DFT results

K₂PdSe₁₀ (Pbam), on the r2SCAN+rVV10 structure; DFT-HSE06; computed band gap: 1.6 eV
orthorhombic GaLaO₃; DFT-HSE06; computed band gap: 5.4 eV [measured: band gap 4.4 eV]